Simulation summary

Bi$_3$Sr$_2$BaLi$_3$ (space group P6$_3$/mcm, no. 193) by r2SCAN+rVV10 → net magnetic moment 0.00 μB per atom
RuAg$_3$S$_8$ (space group P2/m, no. 10) by optB86b-vdW → volume 18.9 Å³ per atom
Ti$_{10}$Sc$_8$N$_{21}$ (space group C2/m, no. 12) by r²SCAN → density 4.36 g/cm³, energy above competing phases 90 meV/atom, cohesive energy 6.43 eV/atom, states at Fermi level 0.15 per eV per atom
BiAu$_3$CaF$_2$ (space group P$\bar{4}$m2, no. 115) by r²SCAN → volume 20.0 Å³ per atom
Mn2Cu3Al (space group R-3m) by r²SCAN → density 6.82 g/cm³, energy above competing phases -12 meV/atom, cohesive energy 3.82 eV/atom, states at Fermi level 0.10 per eV per atom
FeCo5Ga6 (space group Immm), (110) surface by r²SCAN → work function 4.52 eV
ordered Zr$_{0.5}$Ti$_{0.5}$Mn$_2$ (space group R3m, no. 160) by r²SCAN → shear modulus 82 GPa, Young's modulus 179 GPa
TlAgBiF6 (space group Cmmm), (111) surface by r²SCAN → surface energy 0.28 J/m²
InTiSrSi$_2$ (space group P2$_1$/m, no. 11) by r²SCAN → net magnetic moment 0.00 μB per atom
AlCu$_5$O$_3$S (space group Cmc2$_1$, no. 36), no spin by r2SCAN+rVV10 → formation energy -0.98 eV per atom
Rh$_3$F$_4$ (space group Pm$\bar{3}$n, no. 223) by r²SCAN → density 6.54 g/cm³, energy above competing phases 430 meV/atom, cohesive energy 3.78 eV/atom, states at Fermi level 0.27 per eV per atom
barium digermanide (BaGe$_2$) (space group P4$_3$32, no. 212) by r²SCAN → bulk modulus 47 GPa
AlMgH$_5$ (space group P2$_1$/c, no. 14) by r²SCAN → bulk modulus 46 GPa
Sr$_2$RbAsI$_2$ (space group Pmmn, no. 59) by r²SCAN → calculated band gap 1.69 eV
ScAs$_3$Se$_6$ (space group R$\bar{3}$m, no. 166) by r2SCAN+rVV10 → formation energy -0.46 eV per atom
LiRh2Al (space group Fm-3m), (111) surface by r²SCAN → surface energy 2.00 J/m²
beryllium phosphide (Be$_3$P$_2$) (space group I4$_1$/acd, no. 142) by r²SCAN → formation energy -0.33 eV per atom
Ca2MnO4 (space group I41/acd) by r2SCAN+U → density 4.10 g/cm³, energy above competing phases -14 meV/atom [experiment: Ca2MnO4 (K2NiF4 type, I4/mmm): density = 4.067 g/cm³ (powder, 298 K, from measured lattice constants, X-ray density)]
BiOF (space group P4122) by r²SCAN → density 6.71 g/cm³, cohesive energy 3.83 eV/atom [experiment: BiOF (zavaritskite, P4/nmm): density = 9 g/cm³ (measured specific gravity)]
Al$_4$YN$_5$ (space group Cmc2$_1$, no. 36) by r²SCAN → density 3.82 g/cm³, energy above competing phases 98 meV/atom, cohesive energy 5.84 eV/atom
Fe$_2$CoBa$_2$O$_7$ (space group P$\bar{4}$2$_1$m, no. 113) by r2SCAN+U → magnetisation with spins free to turn 0.17 T, net moment per magnetic atom with spins free to turn 0.97 μB
δ-tantalum nitride (space group Fm$\bar{3}$m, no. 225) by r²SCAN → net magnetic moment 0.00 μB per atom
Sr2RuNbO6 (space group I4122) by SCAN → net magnetic moment 0.10 μB per atom
CrSi2O5 (space group C2/m) by r2SCAN+U+rVV10 → bulk modulus 34 GPa
Mn$_8$Ge(301) slab (space group I4/mmm, no. 139) by r²SCAN → work function 4.40 eV
MoVScO$_7$ (space group P2$_1$/c, no. 14) by r2SCAN+rVV10 → energy above competing phases 30 meV/atom
TmFePd6 (space group P4/mmm) by r²SCAN (remark: 4f moments left out) → net magnetic moment 0.55 μB per atom
MAB phase manganese aluminum boride(101) slab (space group Cmmm, no. 65) by r²SCAN → work function 4.75 eV
Ru$_2$MgO$_6$ (space group P$\bar{3}$1m, no. 162) by HSE06 → volume 10.9 Å³ per atom
La12Fe6Sn (space group Im-3) by r²SCAN → shear modulus 14 GPa, Young's modulus 37 GPa
ordered GeSe$_{0.5}$S$_{0.5}$ (space group P2$_1$/m, no. 11) by HSE06 → calculated least direct gap 1.36 eV, calculated band gap with spin-orbit coupling 0.85 eV [experiment: GeSe0.5S0.5 (alloy, Pnma): smallest direct gap = 1.38 eV (polarised absorption and photoreflectance), band gap = 1.38 eV (polarised absorption and photoreflectance)]
ZrKCs$_2$SF$_5$ (space group I4mm, no. 107) by r²SCAN → formation energy -3.16 eV per atom